- monoclinic PdAgF4 (C2/m, no. 12): PET-OMat-S (machine-learned potential) (remark: without LO-TO splitting) highest Γ-point phonon frequency 489 cm⁻¹
- monoclinic Pd5P (C2/m, no. 12): MACE-MPA-0 (machine-learned potential) (remark: without LO-TO splitting) highest Γ-point phonon frequency 351 cm⁻¹
- Ta4Cr3 (I4/mmm): PET-OMat-S (machine-learned potential) (remark: without LO-TO splitting) highest Γ-point phonon frequency 274 cm⁻¹
- tetragonal Li2CuAsS4 (I-42m, no. 121): MACE-MPA-0 (machine-learned potential) (remark: without LO-TO splitting) highest Γ-point phonon frequency 358 cm⁻¹
- Co4Cu3 (R-3m): EAM (force field) (remark: without LO-TO splitting) highest Γ-point phonon frequency 298 cm⁻¹
- tetragonal LaAu2Cu2 (I4/mmm, no. 139): MACE-MPA-0 (machine-learned potential) (remark: without LO-TO splitting) highest Γ-point phonon frequency 150 cm⁻¹
- rorisite (CaFCl) (P4/nmm), +2.4% biaxial strain in the (001) plane: PET-OMAD-S (machine-learned potential) (remark: without LO-TO splitting) highest Γ-point phonon frequency 323 cm⁻¹
- rhombohedral KB2AsO6 (R-3, no. 148): SevenNet-0 (machine-learned potential) (remark: without LO-TO splitting) highest Γ-point phonon frequency 1185 cm⁻¹
- monoclinic SiO2 (P2_1/c, no. 14), -2% (001) biaxial strain: DFT-PBEsol (remark: without LO-TO splitting) highest Γ-point phonon frequency 1241 cm⁻¹; vs experiment: unstrained SiO2 (rutile (stishovite), P42/mnm): highest zone-centre phonon 967 cm⁻¹ (Raman scattering)
- Lu2RhCuGe4 (Amm2): SevenNet-0 (machine-learned potential) (remark: without LO-TO splitting) highest Γ-point phonon frequency 268 cm⁻¹
- rhombohedral CsTcCl6 (R-3m, no. 166): DFT (LDA) (remark: without LO-TO splitting) highest Γ-point phonon frequency 381 cm⁻¹
- Ga2Al3As5 (Cm): GFN1-xTB (tight binding) (remark: without LO-TO splitting) highest Γ-point phonon frequency 343 cm⁻¹
- tetragonal NiAg6 (I4/mmm, no. 139): MACE-MPA-0 (machine-learned potential) (remark: without LO-TO splitting) highest Γ-point phonon frequency 175 cm⁻¹
- orthorhombic HfTiTa2Si4 (Pmmm, no. 47): MACE-MPA-0 (machine-learned potential) (remark: without LO-TO splitting) highest Γ-point phonon frequency 379 cm⁻¹
- wurtzite MgSe, uniaxially strained by -2.25% along [1-100], zero transverse strain: DFT-PBEsol (remark: without LO-TO splitting) highest Γ-point phonon frequency 300 cm⁻¹
- MoAsF6 (R-3): MACE-MPA-0 (machine-learned potential) (remark: without LO-TO splitting) highest Γ-point phonon frequency 540 cm⁻¹
- rhombohedral BeCd6S7 (R3m, no. 160): PET-OMat-S (machine-learned potential) (remark: without LO-TO splitting) highest Γ-point phonon frequency 594 cm⁻¹
- rhombohedral CrTi2HfN4 (R3m, no. 160): MACE-MPA-0 (machine-learned potential) (remark: without LO-TO splitting) highest Γ-point phonon frequency 546 cm⁻¹
- trigonal CdHg3Zn4Te8 (P3m1, no. 156): SevenNet-0 (machine-learned potential) (remark: without LO-TO splitting) highest Γ-point phonon frequency 160 cm⁻¹
- orthorhombic Ba6HfTi3O14 (Amm2, no. 38): MACE-MPA-0+D3(BJ) (machine-learned potential) (remark: without LO-TO splitting) highest Γ-point phonon frequency 763 cm⁻¹
- monoclinic Sb4S2TeSeCl4 (Cm, no. 8): PET-OMat-S+D3(BJ) (machine-learned potential) (remark: doubtful: it relaxed to a cell whose proportions differ from the given one's by over 8%; without LO-TO splitting) highest Γ-point phonon frequency 278 cm⁻¹
- C2H2N6O4 (P21/c): HSE06+D3(BJ) (remark: without LO-TO splitting) highest Γ-point phonon frequency 3218 cm⁻¹
- trigonal Pb5ZnSe3Te3 (P3m1, no. 156): MACE-MPA-0 (machine-learned potential) (remark: without LO-TO splitting) highest Γ-point phonon frequency 156 cm⁻¹
- monoclinic C6H4BCl3N2Se (C2/m, no. 12), pressurized to 6 GPa: rVV10 (remark: without LO-TO splitting) highest Γ-point phonon frequency 3218 cm⁻¹